1. Mn$_2$PbSn$_2$O$_8$ in #5: DFT-r2SCAN net moment 0.31 μB/atom
2. YLu$_3$V$_4$O$_{16}$ in #21: DFT-r2SCAN net moment 0.00 μB/atom
3. VSSe, sheet: DFT (LDA) net moment 0.14 μB/atom
4. PbMn$_3$V$_4$O$_{12}$ in #204, lattice parameters set to CaMn$_3$V$_4$O$_{12}$ values: DFT-PBE net moment 0.95 μB/atom
5. InFeO$_3$ in #194, [0001], [11-20] shear strain component = +5.4%: DFT (LDA) net moment 0.50 μB/atom
6. PbRuO3 in Pm-3m: WC net moment 0.26 μB/atom
7. Ni9GaAl2 in P4/mmm, +1% uniaxial strain along [100]: DFT (LDA) net moment 0.08 μB/atom
8. stannite Cu$_2$MnSnS$_4$ in #121, (001) in-plane biaxial strain of +2.25%: vdW-DF-cx net moment 0.60 μB/atom; vs expt.: unstrained Cu2MnSnS4 (I-42m): saturation moment per atom 0.5875 μB (in a saturating field, 1.4 K, vibrating-sample magnetometry)
9. AgNiGaF6 in P-31c: PBE+U net moment 0.22 μB/atom
10. HfZr$_2$VN$_4$ in #99, (001) in-plane biaxial strain of -1%: DFT-PBE net moment 0.19 μB/atom
11. antiperovskite Co$_3$SnC: DFT-PBE net moment 0.36 μB/atom
12. CdPb$_2$CuO$_4$ in #25, at a pressure of 6 GPa: PBE+rVV10L net moment 0.00 μB/atom
13. CrMnO$_3$ in #146: DFT-PBE net moment 0.20 μB/atom
14. NiBr2 in R-3m, +0.8% biaxial strain in the (0001) plane: PBE+D3(BJ) net moment 0.67 μB/atom
15. cubic double perovskite Sr$_2$FeCoO$_6$: DFT-PBEsol net moment 0.57 μB/atom; vs expt.: SrFe0.5Co0.5O3 (alloy, Pm-3m): saturation moment per atom 0.604 μB
16. inverse Heusler Mn$_2$CoGe: DFT-PBE (remark: doubtful) net moment 0.75 μB/atom; vs expt.: saturation moment per atom 0.7475 μB (polycrystal, 5 K, SQUID)